Computed values

formula  symmetry  system  expt.  functional  remark  volume [Å^3/atom]
In$_{2}$Al$_{3}$P$_{5}$  I-4m2  -  -  PET-OMAD-S (machine-learned potential)  -  22
BaSrPb  F-43m  -  -  DFT-HSE06  -  48
ZrCuGa  P-6m2  -  -  DFT-HSE06  -  17
Cd$_{2}$Zn$_{4}$S$_{3}$Se$_{3}$  P3m1  -0.5% biaxial strain in the (10-10) plane  -  Stillinger-Weber (force field)  -  23
Ta$_{2}$V$_{3}$W  R-3m  -  -  HSE12s  -  15
AlBP2  R3m  at 4.5 GPa  -  DFT-PBEsol  -  15
SrCuRuGe$_{2}$  I-4m2  -  -  AM05  -  18
LaNiAl$_{4}$Ge$_{2}$  R-3m  -  -  DFT-r2SCAN  -  19
BaPt2As  I-42d  at 1 GPa  -  DFT-HSE06  -  27
Al$_{3}$InPAsSb$_{2}$  Cm  -  -  DFT-PBEsol  -  26
wolframite-type GaTaO$_{4}$  -  -  -  DFT-HSE06  -  11
LaNbS$_{4}$  I4$_{1}$/a  -  -  PET-OMAD-S (machine-learned potential)  -  24
LaNiAl$_{2}$  Cmcm  -  -  r2SCAN+rVV10  -  20
Cu$_{2}$C$_{4}$N$_{2}$H$_{4}$IBr  P1  -  -  PET-MAD-S 1.6+D3(BJ) (machine-learned potential)  -  14
AlZr$_{3}$Ti$_{2}$  P4/mmm  -  -  DFT-HSE06  -  20
CaZnGe  P6$_{3}$mc  at 0.5 GPa  -  DFT-HSE06  doubtful: it relaxed to a cell whose proportions differ from the given one's by over 8%  22
NaSnAs  P3m1  -  -  DFT-PBEsol  -  27
Mg2Y  I4/mmm  -  Mg2Y (P63/mmc): volume 25.65 Å³/atom (diffraction)  DFT-r2SCAN  -  26
HfRuRhIn  F-43m  -  -  SevenNet-0 (machine-learned potential)  -  17
HfPtNiIn  F-43m  -  -  SOGGA  -  16
Ca$_{2}$AlGaTa$_{2}$O$_{10}$  C2  -  -  DFT-PBEsol  -  13
Sn$_{8}$Si$_{7}$C  R3m  -  -  DFT-r2SCAN  -  26
half-Heusler ScPdBi  F-43m  -  -  DFT-r2SCAN  -  23
CdInGaSe2Te2  C2  +1.2% uniaxial strain along [001]  -  MACE-MPA-0 (machine-learned potential)  -  33